## rhombohedral CrSiTe3 (chromium silicon tritelluride) (R-3), neutral Si self-interstitial (Si_i), 30-atom supercell
DFT-LDA results
cell spin magnetic moment: 17.91 μB
maximum spin magnetic moment on a single atom: 3.505 μB

## TaV4Mo (F-43m), neutral Mo vacancy, 24-atom cell, from the pure elements
GGA-PBEsol results
defect formation energy: 6.19 eV

## triclinic InGa2Al3As3P3 (P1)
PET-OMAD-S (machine-learned potential) results
V/N: 22.3 A^3/atom

## monoclinic Pt2GeSi (Pm), neutral Ge-on-Si antisite (Ge_Si) (site 4 of 4), 32-atom supercell
GGA-PBEsol results
electronic density of states near the Fermi level (within about 0.4 eV): 0.259 states/eV per atom

## TiTaGe2Si2 (C2), (100) surface, 6.4 Å film
PET-MAD-S 1.6 (machine-learned potential) results
specific surface energy: 1.83 J/m^2

## TiTa2NbC4 (R3m)
GGA-PBE results
ΔHf: -0.73 eV per atom

## RhIrO4 (Cmmm), neutral O interstitial, 24-atom cell
GGA-PBEsol results
maximum host-atom displacement: 0.672 angstrom

## Ge7Si5 (P3m1), P substituting for Si (site 5 of 5), 5% P
r²SCAN results
lattice parameter a: 3.924 angstrom
cell length c: 19.38 angstrom
average bond length at the dopant site (4 nearest neighbors): 2.424 angstrom
lattice volume change on a per-atom basis: -0.001 %

## HfWN2 (P-6m2), (11-20) surface, 7.4 Å film
GGA-PBE results
specific surface energy: 2.33 J/m^2

## hexagonal HfZrN2(11-20) surface (P-6m2), 4.7-Å-thick slab
optB88-vdW results
remark: doubtful: it includes the strain energy of another functional's geometry
specific surface energy: 2.78 J/m^2

## monoclinic Ge2SeTe(010) surface (Cm), 8.1-Å-thick slab
WC results
remark: doubtful: it includes the strain energy of another functional's geometry
specific surface energy: 0.42 J/m^2

## Hf2S2SeTe (P3m1), Bi substituting for Te, 1 in 4
optB88-vdW results
remark: doubtful: it includes the strain energy of another functional's geometry
substitution energy: 1.35 eV

## rhombohedral K2ClBr(11-20) surface (R-3m), 4.4-Å-thick slab
DFT-LDA results
avg. NN distance rNN: 2.945 angstrom
separation of the film's two opposite outermost atomic planes: 2.391 angstrom
minimum interatomic distance: 2.904 angstrom

## monoclinic IrCoGeSi(100) surface (P2_1), 18.4-Å-thick slab
optB88-vdW results
remark: doubtful: it includes the strain energy of another functional's geometry
specific surface energy: 1.63 J/m^2

## Ga4PN3 (P-43m), Se substituting for P, 1 in 4
GGA-PBEsol results
lattice parameter a: 4.757 angstrom
average bond length at the dopant site (4 nearest neighbors): 2.356 angstrom
lattice volume change on a per-atom basis: 0.944 %

## InAs, (10-10) film, about 8 Å thick, with P for the outermost As
HSE06@PBE results
theoretical Eg: 1.48 eV

## epsilon-iron monosilicide(001) surface, 20.0-Å-thick slab
GGA-PBEsol results
remark: doubtful: it includes the strain energy of another functional's geometry
specific surface energy: 2.75 J/m^2

## tetragonal AgCuIn4(100) surface (I422), 13.8-Å-thick slab
r²SCAN results
remark: doubtful: it includes the strain energy of another functional's geometry
specific surface energy: 0.59 J/m^2

## orthorhombic In5AlSb6 (Pmm2), neutral missing In atom (V_In) (site 3 of 3), 24-atom supercell, elemental reference states
GGA-PBEsol results
remark: doubtful
defect formation energy: 2.12 eV

## Sb3GaSe2S2Te2, 2D slab
GGA-PBEsol results
remark: doubtful
ionization energy: 4.88 eV

## rhombohedral GeSe (R3m), (11-20) surface, 3.9 Å film
DFT-LDA results
electron affinity (EA): 4.22 eV
expt.: GeSe (Pnma): electron affinity = 4.27 eV (ionisation energy less the band gap)

## Ta2O5 (Cmmm), (010) surface, 19.7 Å film
HSE06@PBE results
theoretical Eg: 2.84 eV
expt.: bulk Ta2O5 (phase not stated): band gap = 3.9 eV

## beta-silver(I) telluride
optB88-vdW results
electronic density of states near the Fermi level (within about 0.4 eV): 0.145 states/eV per atom

## half-Heusler VCoSn (F-43m)
GGA-PBE results
ne − no: 0.000